Sn2Si3C5 (R3m), at the lattice parameters of Ge2Si3C5 by r2SCAN+rVV10 => theoretical energy gap 0.00 eV
calcium zinc molybdenum oxide (Ca2ZnMoO6) (I4/m) by PBEsol => heat of formation -2.43 eV/atom
TiNbCN (R3m), at the lattice parameters of CrNbCN by PBE => near-Fermi-level density of states (DOS, window half-width ≈ 0.2 eV) 0.354 states/eV per atom
cadmium zinc telluride (CdZnTe2) (P3m1), -2.4% (0001) biaxial strain by PET-OMat-S (machine-learned potential) => volume per atom 31.8 Å^3/atom
CdSe (cadmium selenide), two-dimensional structure by r2SCAN (remark: without LO-TO splitting) => highest optical phonon frequency at Γ 214 1/cm
intermetallic LiAu2PbSn2 (R3m) by PBEsol => theoretical energy gap 0.00 eV
intermetallic Co2PtNi (P4/mmm) by PBEsol => bulk modulus B 241 GPa
intermetallic MnFe (P4/mmm), -4.5% (100) biaxial strain by MEAM (force field) => lowest Γ-point phonon frequency excluding acoustic modes (imaginary reported as negative) 142.5 1/cm
indium scandium aluminum nitride (In2ScAlN4) (Pm) by PBEsol => minimum distance from Al to its nearest neighbors 1.908 angstrom, longest Al bond length in the first coordination shell 1.993 angstrom
Mn2OSe (R-3m) by PET-OMat-S (machine-learned potential) => Voigt–Reuss–Hill shear modulus 19.61 GPa, isotropic Young's modulus in the Voigt–Reuss–Hill (VRH) scheme 54.86 GPa, elastic stiffness c11 124.5 GPa, elastic stiffness c12 86.01 GPa, elastic stiffness c13 61.44 GPa, elastic stiffness c33 148.2 GPa
scandium indium nitride (Sc2InN3) (P-3m1), under uniaxial strain of -1% in the [0001] direction by r2SCAN => unit-cell edge length a 3.238 angstrom, c 7.742 angstrom, crystal density 5.827 g/cm3, average nearest-neighbor distance ⟨dNN⟩ 2.256 angstrom, minimum distance from Sc to its nearest neighbors 2.240 angstrom, longest Sc bond length in the first coordination shell 2.268 angstrom
Hg-1223 (HgBa2Ca2Cu3O8) by PET-OMAD-S (machine-learned potential) => volume per atom 14.6 Å^3/atom
Ga2SeS (R3m) by MACE-MPA-0+D3(BJ) (machine-learned potential) => volume per atom 23.5 Å^3/atom
CoZnV2O7 (C2) by PBE+U => unit-cell edge length a 7.695 angstrom, unit-cell parameter b 8.388 angstrom, c 10.27 angstrom, cell angle beta (conventional cell) 111.7 degrees
Bi2SbAsSe3Te3, two-dimensional structure, +1% equibiaxial in-plane strain by PBEsol (remark: doubtful) => EA 4.93 eV
Ti3CuAl2 (P2/m), +2% biaxial strain in the (001) plane, other dimensions held by PBE => total magnetic moment per atom 0.11 μB per atom
VTaAs2Br2, two-dimensional structure, +1% equibiaxial in-plane strain by PBE => theoretical energy gap 0.00 eV
intermetallic MoAg (Cmmm), +2.4% (010) biaxial strain by PBEsol => unit-cell edge length a 3.785 angstrom, unit-cell parameter b 3.627 angstrom, c 4.622 angstrom, crystal density 10.66 g/cm3, average nearest-neighbor distance ⟨dNN⟩ 2.621 angstrom, minimum distance from Ag to its nearest neighbors 2.621 angstrom
Ruddlesden-Popper Sr2ZrO4 (I4/mmm), -1.6% uniaxial strain along [001] by PBEsol => average transverse strain 0.398 %
intermetallic RhCo3 (P21/m), -4.5% (100) biaxial strain by SevenNet-l3i5 (machine-learned potential) => volume per atom 11.7 Å^3/atom
anatase-type zirconia, +1.5% (001) biaxial strain by PBE => volume per atom 14.6 Å^3/atom; vs measured: unstrained ZrO2 (P21/c): volume = 11.70 Å³/atom (diffraction)
Fe2PtCo (Pmmm) by EAM (force field) (remark: without LO-TO splitting) => highest optical phonon frequency at Γ 281 1/cm
ZrSSe, sheet, on the lattice of SnSSe by vdW-DF2 => theoretical energy gap 1.00 eV
titanium platinum silicide (TiPtSi) (F-43m), under uniaxial strain of +1% in the [001] direction by RPBE => theoretical energy gap 0.84 eV